Measurements on HfIr3 (Pm-3m) find a volume of 15.23 Å³/atom (diffraction). When L12 HfIr$_{3}$ is calculated with HISS, the volume is 15 Å3/atom. We ran PET-OMat-S (machine-learned potential) on Ba2SrIn in P4/mmm and found that its single-crystal elastic constant C44 is 8.61 GPa, its Poisson's ratio from the Hill-averaged bulk and shear moduli is 0.249, its longitudinal acoustic velocity (polycrystalline average) is 2.513 km s⁻¹, its transverse elastic wave velocity in the polycrystal is 1.452 km s⁻¹ and its θ$_{D}$ from the mean sound velocity is 130.5 K. We ran DFT (PBEsol) on Au$_{5}$InP in P4/mmm and found that its density of states within about 0.2 eV of the Fermi energy is 0.344 states/eV per atom. We ran DFT-LDA on CoAlGe in P4/nmm and found that its density of states within about 0.4 eV of the Fermi energy is 0.585 states/eV per atom and its largest single-site spin moment (m$_{max}$) is 0.000 Bohr magnetons.